First-principles data

Mg2Zn3SeTe4 (space group Imm2) | PET-MAD-S 1.6 (machine-learned potential) (remark: without LO-TO splitting) | highest optical phonon frequency at Γ: 315 1/cm
YB6 (space group Pm-3m, no. 221) | TPSS | electronic density of states near the Fermi level (within about 0.2 eV): 0.119 states/eV per atom
IrPtO4 (space group Cmmm), -2% uniaxial strain along [100] | DFT (PBE) | unit-cell edge length a: 6.306 angstrom | lattice parameter b: 6.470 angstrom | unit-cell edge length c: 3.236 angstrom | theoretical density: 11.35 g/cm³ | average nearest-neighbour interatomic distance: 1.978 angstrom | shortest O nearest-neighbour distance: 1.971 angstrom
gamma-MgH2 (space group Pbcn), started as Pca21 | r2SCAN meta-GGA | cell volume per atom: 9.9 Å³/atom [experiment: MgH2 (P42/mnm): volume 10.27 Å³/atom (diffraction)]